Formula & Space group & Method & Remark & Formation energy [eV atom⁻¹] & experiment \\
\hline
Au$_9$Ag$_2$NiIn$_3$ & P3m1, trigonal & PBEsol & doubtful: it includes the strain energy of another functional's geometry & 0.0 & - \\
Sr2HfSnO6 & P4/mmm & PBE & doubtful: it includes the strain energy of another functional's geometry & -2.7 & - \\
NiCo3Si8 & Cmmm & PBE & doubtful: it includes the strain energy of another functional's geometry & -0.4 & - \\
CaCdCl$_4$ & P2/m, monoclinic & PBE+D3(BJ) & - & -1.9 & - \\
La$_3$AlO$_6$ & Pm, monoclinic & LAK & doubtful: it includes the strain energy of another functional's geometry & -3.6 & - \\
Na$_2$SnCSiO$_7$ & P2$_1$/m, monoclinic & r²SCAN & doubtful: it includes the strain energy of another functional's geometry & -2.2 & - \\
zinc-blende BP & F-43m & PBE+D3 & - & -0.5 & formation enthalpy -115 kJ/mol (give or take 0.024, from β-rhombohedral boron and white phosphorus, at 298 K, by fluorine combustion calorimetry) \\
Mg$_2$CdZnO$_4$ & I4/mmm, tetragonal & MACE-MPA-0 (machine-learned potential) & - & -2.0 & - \\